First-principles data

half-Heusler MgPtSb (F-43m) | PET-OMat-S (machine-learned potential) | formation energy per atom -0.70 eV/atom
TaSiC2 (P6_3mc, No. 186), at 3 GPa | DFT (r2SCAN) | electronic density of states at the Fermi level N(EF) 0.329 states/eV per atom
InGaAl2Sb4 (Pmm2), at 3 GPa | r2SCAN+D4 | me* 0.15 m_0
Mo2Re2ZnAl (Cm), +2.4% biaxial strain in the (100) plane | revPBE | near-Fermi-level density of states (DOS, window half-width ≈ 0.2 eV) 0.598 states/eV per atom
GaIn2Sb3 (I-4m2, No. 119) | MACE-MPA-0 (machine-learned potential) | formation energy per atom -0.13 eV/atom
SnSi4CGe4 (R3m, No. 160) | DFT (r2SCAN) | near-Fermi-level density of states (DOS, window half-width ≈ 0.2 eV) 0.087 states/eV per atom
Mo3Ag (Cmmm, No. 65) | DFT (LDA) | near-Fermi-level density of states (DOS, window half-width ≈ 0.2 eV) 0.650 states/eV per atom | mean Fermi speed 6.046 10⁵ m/s
VTiCl6 (P-31m, No. 162), -1.6% uniaxial strain along [0001] | vdW-DF-cx | near-Fermi-level density of states (DOS, window half-width ≈ 0.2 eV) 0.686 states/eV per atom | near-EF spin polarization 76.70 % | largest atomic spin magnetic moment 1.764 μB
AlInSb2 (F-43m, No. 216) | PET-MAD-S 1.6 (machine-learned potential) | formation energy per atom -0.24 eV/atom
Zr3HfO8 (Amm2, No. 38), +0.5% uniaxial strain along [100] | HSE06@PBE | calculated smallest valence-to-conduction band gap at the same k-point 6.246 eV
LuTaO4 (I41md) | DFT-PBE | volume 13.1 Å^3/atom [expt.: LuTaO4 (P2/c): volume 11.92 Å³/atom (diffraction)]
In4TeSe2S (R3m, No. 160), -2.25% biaxial strain in the (0001) plane | MACE-MPA-0+D3(BJ) (machine-learned potential) | volume 29.4 Å^3/atom
GeHf2O6 (C222, No. 21), at 1 GPa | HSE06@PBE | calculated smallest valence-to-conduction band gap at the same k-point 6.235 eV
NbP (P-6m2) | SCAN | formation energy per atom -1.07 eV/atom
TiZrHf2O8 (I-4, No. 82), +2.4% biaxial strain in the (100) plane | r2SCAN+D3(BJ) | volume 11.2 Å^3/atom
stannite SnZnCu2Se4, at 8 GPa | MACE-MPA-0 (machine-learned potential) (remark: without LO-TO splitting) | highest phonon wavenumber at q = 0 (without LO–TO splitting) 250 cm-1 [expt.: SnZnCu2Se4 (I-4) at ambient pressure: highest zone-centre phonon 236 cm⁻¹ (powder, Raman)]
BiZrBaNaO6 (F-43m, No. 216) | optB88-vdW | volume 15.1 Å^3/atom
BaTe (Fm-3m, No. 225), on the lattice of EuTe | MACE-MPA-0 (machine-learned potential) | G_Hill 26.31 GPa | modulus of elasticity (Hill average) 70.39 GPa | c11 185.3 GPa | c12 15.71 GPa | c44 8.66 GPa | Poisson's ratio (Voigt–Reuss–Hill average) 0.338
CuNi2Ru (R3m, No. 160) | DFT-PBEsol | calculated density 10.14 g/cm³ | mean nearest-neighbour distance 2.475 Å | a 2.554 Å | cell length c 24.54 Å | average Ru-site bond length (12 nearest neighbors) 2.564 Å
NiMnF4 (Cmmm, No. 65) | PET-OMat-S (machine-learned potential) | minimum optical phonon frequency ω_min at the Γ point (imaginary modes negative) 60.49 cm-1
ScFeLa2O6 (R-3, No. 148) | DFT-PBE (remark: not the ground state) | minimum optical phonon frequency ω_min at the Γ point (imaginary modes negative) -34.47 cm-1
ZnHgSSe (Pmm2, No. 25) | DFT-PBE (remark: without LO-TO splitting) | highest phonon wavenumber at q = 0 (without LO–TO splitting) 248 cm-1
GaInSSe (P-6m2, No. 187), -1.5% biaxial strain in the (0001) plane | PBE+D3(BJ) | E_strain 3.539 meV atom⁻¹ | mean in-plane stress (negative in compression) -1.532 GPa
low-temperature 2H-MnBaO3, +1% uniaxial strain along [0001], other dimensions held | DFT-PBEsol | net magnetic moment μ 0.60 μ_B/atom
NbYO4 (P2_1/c, No. 14), +2.4% biaxial strain in the (001) plane, other dimensions held | DFT-PBEsol | E_strain 16.33 meV atom⁻¹ | mean in-plane stress (negative in compression) 8.361 GPa
BaSnHf2O6 (Amm2), +1.5% uniaxial strain along [100], other dimensions held | DFT-PBEsol | calculated electronic band gap 3.34 eV
AlGa7P8 (P-4m2, No. 115), +1.2% biaxial strain in the (001) plane | DFT-PBEsol | calculated electronic band gap 1.24 eV
Zn2CdMgO4 (P3m1, No. 156), -1.5% biaxial strain in the (0001) plane, other dimensions held | DFT (LDA) | me* 0.12 m_0
WN (P6_3/mmc, No. 194) | LDA (VWN) | near-Fermi-level density of states (DOS, window half-width ≈ 0.2 eV) 0.403 states/eV per atom | mean Fermi speed 8.007 10⁵ m/s
Al4P2AsSb (P-42m, No. 111), -2.4% uniaxial strain along [110] | B3PW91 | calculated smallest valence-to-conduction band gap at the same k-point 1.490 eV
TiBaGe (P4/nmm, No. 129) | SevenNet-l3i5 (machine-learned potential) | volume 31.0 Å^3/atom
Al2PAs (R3m, No. 160) | rSCAN | formation energy per atom -0.70 eV/atom